Computed values

Formula  Symmetry  Case  Method  Lattice constant a [Å]  Lattice constant b [Å]  Lattice constant c [Å]  Density [g/cm³]  Mean distance to the nearest neighbour [Å]  Shortest distance from N to its first shell of neighbours [Å]  measured
C6H5ClN2  P-1  at 2 GPa  r2SCAN+D3(BJ)  6.011  6.991  7.955  1.650  1.168  1.062  C6H5ClN2 (P-1): a = 6.617, b = 7.655, c = 8.35 Å (single crystal, 123 K, single-crystal X-ray diffraction, on the paper's own axes)